Calculated properties

InGa2AlAs4 (space group Cm)
functional: HSE06@PBE
computed minimum direct energy gap: 1.281 eV

PbCdS$_2$ (space group No. 156), 1.5 GPa
functional: PBE0
computed minimum direct energy gap: 3.168 eV

MgZnSe$_2$ (space group No. 156), (0001)-plane biaxial strain: +1.6%, cell clamped out of plane
functional: GGA-PBEsol
computed minimum direct energy gap: 1.463 eV

CdHgZn2Te4 (space group Cm), +3% uniaxial strain along [010], other dimensions held
functional: HSE06@PBE
computed minimum direct energy gap: 0.913 eV

MgZnO$_2$ (space group No. 115), under +3.6% shear between [100] and [001]
functional: AM05
computed minimum direct energy gap: 1.946 eV
measured: MgZnO2 (alloy, P63mc): band gap = 4.5 eV (film)

Al$_2$PAs (space group No. 115), uniaxial strain ∥ [110]: +2%, transverse dimensions constant
functional: HSE06@PBE
computed minimum direct energy gap: 2.099 eV

GaY2BN4 (space group P3m1)
functional: HSE06@PBE
computed minimum direct energy gap: 2.147 eV

Sr3Ti2SnO9 (space group P4/mmm)
functional: HSE
computed minimum direct energy gap: 3.674 eV

cubic perovskite PbZrO$_3$
functional: GGA-PBEsol
computed minimum direct energy gap: 2.355 eV

Pb$_2$SSe, 2D form, uniaxial Δa/a$_0$ = +4% at fixed transverse dimensions, with a the shortest lattice vector
functional: HSEsol
computed minimum direct energy gap: 1.827 eV

MgCd5S3Se3 (space group P3m1), -1.5% biaxial strain in the (0001) plane
functional: r²SCAN
computed minimum direct energy gap: 1.258 eV

CdI2-type MgI$_2$, -2% equibiaxial strain in (0001)
functional: revPBE+D3(BJ)
computed minimum direct energy gap: 4.019 eV

CsTlCl$_3$ (space group No. 225)
functional: GGA-PBEsol
computed minimum direct energy gap: 1.359 eV

zinc-blende AlP (space group No. 216), -1.6% equibiaxial strain in (001)
functional: HSE
computed minimum direct energy gap: 4.087 eV
measured: unstrained AlP (zincblende, F-43m): smallest direct gap = 3.58 eV (300 K)

HfZrO$_4$ (space group No. 115), (001)-plane biaxial strain: +4.5%, cell clamped out of plane
functional: HSE06@PBE
computed minimum direct energy gap: 5.605 eV

Sr$_2$ZrHfO$_6$ (space group No. 87)
functional: GGA-PBE
computed minimum direct energy gap: 4.061 eV

Sr$_2$HfSnO$_6$ (space group No. 83)
functional: RPBE
computed minimum direct energy gap: 3.527 eV

SOD-MgO
functional: HSE
computed minimum direct energy gap: 4.443 eV
measured: MgO (Fm-3m): band gap = 7.8 eV (direct)

Mg$_2$HgZn$_2$O$_5$ (space group No. 160)
functional: GGA-PBE
remark: doubtful: the gap is so narrow that the bands may be crossed or inverted
computed minimum direct energy gap: 0.107 eV

WO$_3$ (space group No. 221)
functional: DFT-LDA
computed minimum direct energy gap: 1.541 eV
measured: WO3 (P21/c): smallest direct gap = 3.5 eV (direct optical gap, photoelectrochemical)

MoSSe, sheet, +1.5% biaxial strain in its plane
functional: LAK
computed minimum direct energy gap: 1.522 eV

SiGe (space group R-3m)
functional: HSEsol
computed minimum direct energy gap: 0.994 eV

Ga$_2$AlN$_3$ (space group No. 146)
functional: HSE03
computed minimum direct energy gap: 3.465 eV
measured: Ga2AlN3 (alloy, P63mc): band gap = 4.09 eV (film, photoluminescence peak)

WMo3S6Se2 (space group Pm)
functional: PBE+D3(BJ)
computed minimum direct energy gap: 1.311 eV

In4AlP4Sb (space group Cm)
functional: PBE0
computed minimum direct energy gap: 1.410 eV

GeSe (space group No. 62), constrained to the GeS lattice
functional: HSE
remark: doubtful: the step to a band edge, which was taken from another method's bands, may not hold here
computed minimum direct energy gap: 0.776 eV
measured: unstrained GeSe (Pnma): smallest direct gap = 1.15 eV (single crystal, room-temperature absorption)

HfF$_2$Br$_2$ (space group No. 65)
functional: HSE
computed minimum direct energy gap: 3.830 eV

LuYO$_3$ (space group No. 156)
functional: MS2
computed minimum direct energy gap: 4.698 eV

W$_2$MoS$_6$ (space group No. 156), +1.5% equibiaxial strain in (0001)
functional: r²SCAN
computed minimum direct energy gap: 1.422 eV

SnSi$_2$GeO$_8$ (space group No. 5), +3.6% strain applied along the [010] axis
functional: r²SCAN
computed minimum direct energy gap: 4.161 eV

GeSi$_4$C$_5$ (space group No. 119), constrained to the PbSi$_4$C$_5$ lattice
functional: r2SCAN0
computed minimum direct energy gap: 3.437 eV

PbAu$_2$O$_4$ (space group No. 88)
functional: HSE06@PBE
computed minimum direct energy gap: 2.174 eV